## Al2B3P4As (R3m)
SevenNet-l3i5 (machine-learned potential) results
shear modulus (Hill average): 55.15 GPa
Young's modulus (Hill average): 140.7 GPa
elastic constant C11: 163.7 GPa
elastic constant C12: 54.68 GPa
elastic constant C13: 64.03 GPa
elastic constant C33: 279.5 GPa

## ordered In0.8Ga0.2As0.6P0.4 (Imm2, No. 44)
MACE-MPA-0 (machine-learned potential) results
shear modulus (Hill average): 30.37 GPa
Young's modulus (Hill average): 79.73 GPa
Poisson's ratio (Hill average): 0.313
longitudinal speed of sound in a polycrystal: 4.218 km/s
transverse speed of sound in a polycrystal: 2.201 km/s
elastic Debye temperature: 263.2 K

## Fe2Ni (Immm, No. 71)
MACE-MPA-0 (machine-learned potential) results
shear modulus (Hill average): 59.17 GPa
Young's modulus (Hill average): 156.3 GPa
Poisson's ratio (Hill average): 0.321
longitudinal speed of sound in a polycrystal: 5.232 km/s
transverse speed of sound in a polycrystal: 2.688 km/s
elastic Debye temperature: 396.9 K
experiment: Fe2Ni (alloy, Fm-3m): Debye temperature 372.7 K (from elastic constants, from ultrasonic elastic constants at 298 K)

## CaMoSe4 (I41/a, No. 88)
PET-MAD-S 1.6 (machine-learned potential) results
shear modulus (Hill average): 13.64 GPa
Young's modulus (Hill average): 36.52 GPa
elastic constant C11: 62.86 GPa
elastic constant C12: 29.41 GPa
elastic constant C13: 28.02 GPa
elastic constant C33: 46.91 GPa

## Co3Ni5 (P4/mmm, No. 123)
EAM (force field) results
shear modulus (Hill average): 76.97 GPa
Young's modulus (Hill average): 202.1 GPa
elastic constant C11: 310.8 GPa
elastic constant C12: 78.61 GPa
elastic constant C13: 151.9 GPa
elastic constant C33: 233.6 GPa

## ordered Hf0.5Zr0.5TiCrRu (P-4m2, No. 115)
SevenNet-l3i5 (machine-learned potential) results
shear modulus (Hill average): 20.80 GPa
Young's modulus (Hill average): 60.01 GPa
elastic constant C11: 201.8 GPa
elastic constant C12: 180.9 GPa
elastic constant C13: 139.1 GPa
elastic constant C33: 242.0 GPa

## MnZnF4 (C2/c, No. 15)
r2SCAN meta-GGA results
shear modulus (Hill average): 24.31 GPa
Young's modulus (Hill average): 65.80 GPa
largest spin moment on one atom: 4.414 μB
energy relative to the P-1 structure: 45.09 meV/atom
Poisson's ratio (Hill average): 0.354
longitudinal speed of sound in a polycrystal: 4.787 km/s

## HgInPS (R3m, No. 160)
DFT (PBEsol) results
shear modulus (Hill average): 24.50 GPa
Young's modulus (Hill average): 65.03 GPa
elastic constant C11: 98.81 GPa
elastic constant C12: 43.32 GPa
elastic constant C13: 41.52 GPa
elastic constant C33: 114.9 GPa

## Mn3Co2 (C2/c)
MACE-MPA-0 (machine-learned potential) results
shear modulus (Hill average): 95.68 GPa
Young's modulus (Hill average): 244.6 GPa
Poisson's ratio (Hill average): 0.278
longitudinal speed of sound in a polycrystal: 5.918 km/s
transverse speed of sound in a polycrystal: 3.281 km/s
elastic Debye temperature: 495.9 K

## ordered Sn0.5Ge0.5Te (P4/mmm, No. 123)
DFT-LDA results
shear modulus (Hill average): 38.77 GPa
Young's modulus (Hill average): 93.57 GPa
elastic constant C11: 102.1 GPa
elastic constant C12: 58.66 GPa
elastic constant C13: -0.22 GPa
elastic constant C33: 157.7 GPa

## LaPt4In (Cmmm)
PET-OMat-S (machine-learned potential) results
shear modulus (Hill average): 47.71 GPa
Young's modulus (Hill average): 128.7 GPa
Poisson's ratio (Hill average): 0.349
longitudinal speed of sound in a polycrystal: 3.789 km/s
transverse speed of sound in a polycrystal: 1.825 km/s
elastic Debye temperature: 225.1 K

## ordered In0.4Al0.6As0.8Sb0.2 (Imm2, No. 44)
PET-OMat-S (machine-learned potential) results
shear modulus (Hill average): 30.76 GPa
Young's modulus (Hill average): 77.74 GPa
Poisson's ratio (Hill average): 0.264
Vickers hardness (empirical estimate): 4.645 GPa
longitudinal speed of sound in a polycrystal: 4.623 km/s
transverse speed of sound in a polycrystal: 2.620 km/s